DFT results

compound & space group & system & method & calculated band gap [eV] & lab value \\
\hline
zincblende GaN & - & - & HSE06 & 2.84 & band gap = 3.3 eV (zincblende, direct) \\
YScAlN$_3$ & Cm, monoclinic & - & HSE06 & 1.43 & - \\
CoNiIn & P3m1 & - & PBE & 0.00 & - \\
SrFCl & P4/nmm & on the lattice of SrFBr & HSE06 & 6.77 & - \\
ordered W$_{0.5}$Mo$_{0.5}$O$_3$ & Pmc2$_1$, orthorhombic & - & HSE06@PBE & 2.95 & - \\
IrRhCo$_2$ & P3m1, trigonal & - & revTPSS & 0.00 & - \\
defect chalcopyrite HgGa2Se4 & I-4 & -2% biaxial strain in the (110) plane & PBEsol & 0.86 & unstrained HgGa2Se4 (I-4): band gap = 1.95 eV (single crystal, photoelectric measurements) \\
NbTaCSi & Pmm2, orthorhombic & same cell size and shape as NbWCSi & PBE & 0.00 & - \\
GaAlO3 & R3c & -3% biaxial strain in the (0001) plane, other dimensions held & PBE+D3 & 4.21 & GaAlO3 (alloy, R-3c): band gap = 6.45 eV (film, XPS energy-loss onset) \\
GaIn3N4 & P3m1 & - & HSEsol & 0.79 & - \\
B20 CoSi & P213 & -3% biaxial strain in the (001) plane & PW91 & 0.00 & - \\
ScInGaN$_3$ & P3m1, trigonal & - & GW (G0W0 from PBE) & 2.50 & - \\
Pd$_6$GeSi$_2$ & P-6, hexagonal & under an applied pressure of 6 GPa & PBEsol & 0.00 & - \\
ordered Hg$_{0.5}$Zn$_{0.5}$Cl$_2$ & - & nanosheet, +3% in-plane uniaxial strain perpendicular to the shortest lattice vector & PBE & 2.62 & - \\
beta-Ga$_2$O$_3$ & - & - & PBE & 2.01 & band gap = 4.9 eV (direct) \\
BiScO3 & P3m1 & - & GW (G0W0 from LDA) & 2.26 & - \\